M06-SX run on Ca6TiO8 (calcium titanium oxide) (#225), neutral Cu at an interstitial site, 30-atom cell (remark: doubtful: a missing or small moment may come from starting with too little spin, or none) finished: calculated max. energy gap near E_F = 3.467 eV, calculated ε(lowest unoccupied) − ε(highest occupied) = 0.000 eV, net μ_spin per cell = 0.000 μB, maximum local spin moment = 0.000 μB
DD-PBE0 run on MgTl2SiTe4 (#121), neutral Si vacancy, 32-atom cell finished: calculated max. energy gap near E_F = 0.820 eV, calculated ε(lowest unoccupied) − ε(highest occupied) = 0.820 eV
SOGGA run on CaF2 (Pnma) finished: calculated max. energy gap near E_F = 7.406 eV, calculated ε(lowest unoccupied) − ε(highest occupied) = 7.406 eV [measured: CaF2 (Fm-3m): band gap 12.0 eV (approximate value)]
r2SCAN+rVV10 run on CaMnF5 (calcium manganese fluoride) (#15), Cd atom occupying a Ca lattice site, 1 in 4 (remark: not the ground state) finished: calculated max. energy gap near E_F = 1.227 eV, calculated ε(lowest unoccupied) − ε(highest occupied) = 0.551 eV
r2SCAN0 run on In2Al5Sb7 (indium aluminum antimonide) (#119), neutral Sb on the In site, 28-atom cell finished: calculated max. energy gap near E_F = 1.149 eV, calculated ε(lowest unoccupied) − ε(highest occupied) = 1.149 eV
HSE06 run on Cd2Hg2ZnS5 (cadmium mercury zinc sulfide) (#22), Al atom occupying a Hg lattice site, 1 in 6 finished: calculated max. energy gap near E_F = 1.511 eV, calculated ε(lowest unoccupied) − ε(highest occupied) = 0.000 eV
HSE06 run on CdHgZn2Te4 (cadmium mercury zinc telluride) (#8), Bi atom occupying a Hg lattice site, 1 in 4 finished: calculated max. energy gap near E_F = 1.200 eV, calculated ε(lowest unoccupied) − ε(highest occupied) = 0.000 eV
HSE06 run on Sr4SnO6 (R-3c), Ga substituting for Sn, 1 in 4 finished: calculated max. energy gap near E_F = 3.972 eV, calculated ε(lowest unoccupied) − ε(highest occupied) = 0.568 eV, net μ_spin per cell = 1 μB, maximum local spin moment = 0.162 μB
DD-r2SCANH run on Lu2C3N6 (R-3c) finished: calculated max. energy gap near E_F = 6.621 eV, calculated ε(lowest unoccupied) − ε(highest occupied) = 6.621 eV
HSE06 run on In7P6Sb (#1), Se atom occupying a P lattice site (site 4 of 6), 1 in 12 finished: calculated max. energy gap near E_F = 0.535 eV, calculated ε(lowest unoccupied) − ε(highest occupied) = 0.000 eV
mBJ run on Ga2S3 (I41md), Ge substituting for Ga, 25% Ge finished: calculated max. energy gap near E_F = 1.483 eV, calculated ε(lowest unoccupied) − ε(highest occupied) = 0.000 eV [measured: undoped Ga2S3 (α, monoclinic, Cc): optical gap 3.44 eV]
HISS run on ordered PbS0.5Te0.5 (#160), Sn atom occupying a Pb lattice site (7-fold site), 1 in 14 finished: calculated max. energy gap near E_F = 1.466 eV, calculated ε(lowest unoccupied) − ε(highest occupied) = 1.466 eV
LDA run on AlB2N3 (P63mc) finished: calculated max. energy gap near E_F = 3.689 eV, calculated ε(lowest unoccupied) − ε(highest occupied) = 3.689 eV
r2SCAN+rVV10 run on Mg2SiO4 (#70) finished: calculated max. energy gap near E_F = 4.887 eV, calculated ε(lowest unoccupied) − ε(highest occupied) = 4.887 eV [measured: Mg2SiO4 (forsterite, Pnma): band gap 8.7 eV (300 K, normal-incidence specular reflectance)]
HSE06 run on Cd5Zn2Se3Te4 (#160) finished: calculated max. energy gap near E_F = 1.037 eV, calculated ε(lowest unoccupied) − ε(highest occupied) = 1.037 eV
optB88-vdW run on Cu2ZnSnS4 (copper zinc tin sulfide) (#112), Ge atom occupying a Sn lattice site, 1 in 4 finished: calculated max. energy gap near E_F = 0.271 eV, calculated ε(lowest unoccupied) − ε(highest occupied) = 0.271 eV
HSE12 run on tavorite LiCoSO4F, Mn atom occupying a Co lattice site (site 1 of 2), 1 in 4 finished: calculated max. energy gap near E_F = 5.667 eV, calculated ε(lowest unoccupied) − ε(highest occupied) = 5.667 eV, net μ_spin per cell = 14 μB, maximum local spin moment = 4.442 μB
r²SCAN run on RbScGeCl6 (P312), neutral Cl vacancy, 27-atom cell finished: calculated max. energy gap near E_F = 1.758 eV, calculated ε(lowest unoccupied) − ε(highest occupied) = 1.405 eV
HSE12 run on rhombohedral InSe, Re atom occupying an In lattice site (site 2 of 2), 1 in 14 finished: calculated max. energy gap near E_F = 1.415 eV, calculated ε(lowest unoccupied) − ε(highest occupied) = 1.415 eV [measured: undoped InSe (layered bulk crystal, polytype not specified, R3m): band gap 1.35 eV (optical transmission)]
optB88-vdW run on Li4BaAs2 (lithium barium arsenide) (#166), Te atom occupying an As lattice site, 1 in 14 finished: calculated max. energy gap near E_F = 0.752 eV, calculated ε(lowest unoccupied) − ε(highest occupied) = 0.000 eV
HSE06 run on MgZnGa4O8 (magnesium zinc gallium oxide) (#160), neutral O vacancy (next to 4 Ga), 28-atom cell finished: calculated max. energy gap near E_F = 1.626 eV, calculated ε(lowest unoccupied) − ε(highest occupied) = 1.626 eV [measured: undoped Zn0.5Mg0.5Ga2O4 (alloy, spinel, Fd-3m): optical gap 4.75 eV (single crystal, 298 K, direct, from α² extrapolation, optical absorption)]
HSE06 run on RbKAuAs (rubidium potassium gold arsenide) (#40), Cd atom occupying an Au lattice site, 1 in 8 (remark: doubtful: the k-mesh, or the interpolation on it, may be too coarse) finished: calculated max. energy gap near E_F = 1.058 eV, net μ_spin per cell = 1 μB, maximum local spin moment = 0.045 μB
DD-RSH-CAM run on Pb3SnSe2Te2 (#160) finished: calculated max. energy gap near E_F = 0.526 eV, calculated ε(lowest unoccupied) − ε(highest occupied) = 0.526 eV
LC-ωPBE run on Rb-K-Mg-Bi compound RbKMg2Bi2 (#99), neutral K on the Rb site, 24-atom cell finished: calculated max. energy gap near E_F = 4.675 eV, calculated ε(lowest unoccupied) − ε(highest occupied) = 4.675 eV
HSE06 run on Tl6SI4 (#128) finished: calculated max. energy gap near E_F = 2.237 eV, calculated ε(lowest unoccupied) − ε(highest occupied) = 2.237 eV [measured: band gap 2.04 eV (direct)]
DD-r2SCANH run on InGa4Al3P8 (indium gallium aluminum phosphide) (#111) finished: calculated max. energy gap near E_F = 2.437 eV, calculated ε(lowest unoccupied) − ε(highest occupied) = 2.437 eV
r2SCAN+D3(BJ)-ATM run on Cs2CdS2 (cesium cadmium sulfide) (#72), Br atom occupying a S lattice site, 1 in 12 finished: calculated max. energy gap near E_F = 1.545 eV, calculated ε(lowest unoccupied) − ε(highest occupied) = 0.539 eV
GGA-PBEsol run on BaThP2O8 (#15), neutral Th on the Ba site, 48-atom cell finished: calculated max. energy gap near E_F = 4.753 eV, calculated ε(lowest unoccupied) − ε(highest occupied) = 0.063 eV
DD-r2SCANH run on Rb2Ag2ZrS2Se2 (C2) finished: calculated max. energy gap near E_F = 3.566 eV, calculated ε(lowest unoccupied) − ε(highest occupied) = 3.566 eV
TPSSh run on Nd2Pt2O7 (Fd-3m) finished: calculated max. energy gap near E_F = 1.950 eV, calculated ε(lowest unoccupied) − ε(highest occupied) = 1.950 eV, maximum local spin moment = 2.752 μB
CAM-B3LYP run on Cd6SSe4Te (Cm), neutral S-on-Se antisite (site 1 of 4), 36-atom cell finished: calculated max. energy gap near E_F = 3.933 eV, calculated ε(lowest unoccupied) − ε(highest occupied) = 3.933 eV
HISS run on AgCu2PS4 (#31), Sb atom occupying a P lattice site, 1 in 4 finished: calculated max. energy gap near E_F = 2.611 eV, calculated ε(lowest unoccupied) − ε(highest occupied) = 2.611 eV